DFT results

strontium thioaluminate (SrAl2S4) in I422, #97
functional: mBJ
calculated band gap: 4.9 eV

LiZrPtIn in F-43m, #216, biaxially strained by -1% in the (001) plane
functional: AM05
calculated band gap: 1.1 eV

ZrRuPdGa in F-43m, on the lattice of ZrRuCoGa
functional: r²SCAN
calculated band gap: 0.0 eV

ScPdAs in Pnma, #62
functional: TPSS
calculated band gap: 0.0 eV

In5AlP4Sb2 in P3m1, #156
functional: vdW-DF3-opt1
calculated band gap: 0.0 eV

HfRh2Pt in P4/mmm, #123, lattice fixed to that of HfRh2Ni
functional: SCAN
calculated band gap: 0.0 eV

ordered In0.25Ga0.75N in R3m, #160
functional: GW (G₀W₀@r²SCAN)
calculated band gap: 1.7 eV
experimental value: In0.25Ga0.75N (alloy, wurtzite, P63mc): band gap 2.71 eV (film, spectroscopic ellipsometry)

MgCu2SnSe3Te in Cm, #8
functional: HSE06
calculated band gap: 0.9 eV